Computed values

| formula | space group | case | method | result | experimental value |
|---|---|---|---|---|---|
| Y2Ni2CSi2 | C2/m | at 1.5 GPa | optB88-vdW | DOS within ~0.2 eV of E_F 0.648 states/eV per atom | - |
| trigonal InB₅P₄As₂ | P3m1, trigonal | - | PET-OMat-S (machine-learned potential) | mean atomic volume 14.7 Å^3/atom | - |
| hexagonal Mg₃PtAl₃Ge₂ | P6̄2m, hexagonal | - | HISS | mean atomic volume 17.4 Å^3/atom | - |
| B3N2P | C222 | - | DFT (r2SCAN) | formation enthalpy -0.51 eV/atom | - |
| monoclinic InGaSe₂I₂ | Cm, monoclinic | +1.5% biaxial strain in the (010) plane | r²SCAN+D3(BJ) | softest optical mode frequency at q = 0 (negative if unstable) 25.79 cm-1 | - |
| tetragonal GeSi₅C₆ | P4̄m2, tetragonal | - | PET-OMat-S (machine-learned potential) | mean atomic volume 10.7 Å^3/atom | - |
| tetragonal Be₂SnSiP₄ | I4̄, tetragonal | - | DFT (PBEsol) | bulk elastic modulus 87 GPa | - |
| orthorhombic Fe₅Ru | Cmmm, orthorhombic | - | DFT (PBEsol) | net spin moment 1.98 μB per atom | - |
| CsAlSe3 | Cc | +1.6% biaxial strain in the (001) plane, other dimensions held | B3LYP | calculated E_g^dir 3.169 eV | - |
| rhombohedral KCuCl₂ | R3̄m, rhombohedral | - | HSE06+BSE | electron–hole binding energy of the lowest direct excitonic state 2.626 eV; lowest optically allowed excitonic transition energy 3.770 eV | - |
| tetragonal Zn₄SSe₂Te | P4̄m2, tetragonal | - | DFT (r2SCAN) | harmonic mean of the directional hole effective masses 0.306 mₑ; isotropic shear modulus μ (Hill approximation) 29.57 GPa; polycrystalline Young's modulus (Hill) 76.78 GPa; C11 111.8 GPa; C12 29.23 GPa | - |
| trigonal RbNaHgF₆ | P312, trigonal | - | hybrid DFT (HSE06) | DOS within ~0.2 eV of E_F 1.189 states/eV per atom | - |
| rhombohedral ordered Cd₀.₄Hg₀.₆Te | R3m, rhombohedral | -3% biaxial strain in the (0001) plane, other dimensions held | HISS | calculated E_g^dir 0.888 eV; strain energy 21.93 meV atom⁻¹; mean in-plane stress (negative in compression) -3.595 GPa | - |
| trigonal SnSi₁₁ | P3m1, trigonal | - | PET-MAD-S 1.6 (machine-learned potential) | isotropic shear modulus μ (Hill approximation) 49.72 GPa; polycrystalline Young's modulus (Hill) 124.0 GPa; C11 150.2 GPa; C12 51.17 GPa; C13 36.52 GPa; C33 186.9 GPa | - |
| cubic PdIn₂ | Fm3̄m, cubic | - | MACE-MPA-0 (machine-learned potential) | mean atomic volume 22.6 Å^3/atom | - |
| double perovskite Ba₂ScSbO₆ | - | - | HSE06+BSE | 589 nm refractive index with excitonic contributions included 2.147 | - |
| tetragonal NiRh₂ | I4/mmm, tetragonal | - | PET-OMat-S (machine-learned potential) | formation enthalpy 0.04 eV/atom | - |
| tetragonal Ca₃Hg₂Ga | P4/mmm, tetragonal | - | DFT (r2SCAN) | DOS within ~0.2 eV of E_F 0.451 states/eV per atom | - |
| triclinic ordered Al₀.₅Ga₁.₅S₃ | P1, triclinic | - | DFT (PBEsol) | softest optical mode frequency at q = 0 (negative if unstable) 71.41 cm-1 | - |
| trigonal Hf₃PtSe₈ | P3̄m1, trigonal | +1.6% biaxial strain in the (0001) plane, other dimensions held | rVV10 | calculated electronic band gap 0.22 eV | - |
| c-BAs | - | +2% biaxial strain in the (110) plane, other dimensions held | DD-r²SCANH | calculated E_g^dir 3.653 eV | unstrained BAs (zinc blende, F-43m): smallest direct gap 4.12 eV (300 K, spectroscopic ellipsometry) |
| rhombohedral In₄GaP₂As₃ | R3m, rhombohedral | - | DFT (PBEsol) | formation enthalpy -0.21 eV/atom | - |
| Rb3ZnF6 | P-1 | - | DFT (r2SCAN) | elastic-constant Debye temperature T_D 143.9 K | - |
| tetragonal Na₂Ag₂Br₃I | P4/mmm, tetragonal | - | PET-OMAD-S (machine-learned potential) | elastic-constant Debye temperature T_D 169.2 K | - |